Simulation summary

* La2Pd2Au (space group Cmmm): r2SCAN volume 23.9 Å³ per atom
* KNiPuBr6 (space group P-31c): r2SCAN+U volume 34.5 Å³ per atom
* Ag2BiSbTe4 (space group P2/m, #10): r2SCAN+rVV10 volume 28.5 Å³ per atom
* C32H20Cl4F6N4NiS2 (space group P-1, #2): r2SCAN+rVV10 volume 11.8 Å³ per atom
* Ba2MgPt4Zn3 (space group P-4m2, #115): r2SCAN volume 21.0 Å³ per atom
* Ti3Br7Cl (space group Cm, #8): r2SCAN+U+rVV10 volume 27.0 Å³ per atom
* Tc3Se4Cl (space group P-1, #2): r2SCAN+rVV10 volume 21.9 Å³ per atom
* Ra2GdNpO6 (space group Fm-3m): r2SCAN volume 17.3 Å³ per atom
* Li2Tl2NiF6 (space group R-3m): r2SCAN+U volume 14.3 Å³ per atom
* (O2)BiF6 (space group P-1, #2): r2SCAN+rVV10 volume 13.5 Å³ per atom
* Ca3TaNb2N6 (space group C2/m): r2SCAN volume 12.1 Å³ per atom
* Ba5GaIr2O11 (space group Pnma, #62): r2SCAN volume 16.1 Å³ per atom
* Sc2ZrCo2 (space group P4/mbm, #127): r2SCAN volume 18.0 Å³ per atom
* C2H6SeSCl2 (space group P21, #4): r2SCAN+rVV10 volume 13.8 Å³ per atom [expt.: volume 13.97 Å³/atom (100 K, diffraction)]
* LaNiCuGaSn (space group P4/nmm, #129): r2SCAN volume 19.3 Å³ per atom
* Mg5Zr3 (space group P4/mmm, #123): r2SCAN volume 22.7 Å³ per atom